Computed values

Compound  Space group  System  Functional  Remark  Calculated band gap [eV]  experiment
hexagonal TiCo₆Si₆  P6/mmm, no. 191  (101̄1)-oriented surface, 3.6 Å thick layer  HSE06  -  0.00  -
tetragonal Ti₃Bi  I4/mcm, no. 140  -  PBEsol  -  0.00  Ti3Bi (phase not stated): band gap 0 eV (a metal, no gap)
hexagonal Co₅Ni  P6̄2m, no. 189  (101̄0)-oriented surface, 7.4 Å thick layer  HSE06  -  0.00  -
Y2Ir3Rh  R-3m  -  LDA  -  0.00  -
triclinic PtTeSe₄  P1̄, no. 2  two-dimensional structure, thickness of 2 layers  LDA  -  0.34  -
ZrTiO4  C2/m  (001) surface, 14.4 Å film  r2SCAN  -  3.06  bulk ZrTiO4 (alloy, Pbcn): band gap 3.65 eV (diffuse reflectance at room temperature)
cubic Sc₆Sn₂N  Fm3̄m, no. 225  -  r2SCAN+D3(BJ)-ATM  -  0.00  -
HfSnO₄  -  (001)-oriented film, slab thickness of about 10 Å, indexed in the ordered cell, O atoms nearest the surface replaced with Se  HSEsol  -  0.81  -
tetragonal LaScV₂O₈  I4̄m2, no. 119  -  r2SCANh  -  4.06  -
orthorhombic MgY₃Ir₂RhZn₂  Amm2, no. 38  (010)-oriented surface, 18.5 Å thick layer  optB88-vdW  -  0.00  -
Ca3CdZn2N2As2  Pm  -  PBEsol  doubtful: the gap is so narrow that the bands may be crossed or inverted  0.05  -
epsilon-InSe  -  two-dimensional structure, thickness of 2 layers  r2SCAN+D3(BJ)  -  1.49  InSe (P-6m2): optical gap 1.9 eV (film, 2 layers, 300 K, photoluminescence)
tetragonal Ga₄AsP₂Bi  P4̄2m, no. 111  -  PBEsol+D3  -  0.00  -
monoclinic Mg₂AgInSe₄  Cm, no. 8  (010)-oriented surface, 6.4 Å thick layer  HISS  -  2.19  -
Co12Cu3Pd  P-6m2  -  PBEsol  -  0.00  -
orthorhombic Cd₃HgSSe₃  Amm2, no. 38  -  B1WC  -  1.01  -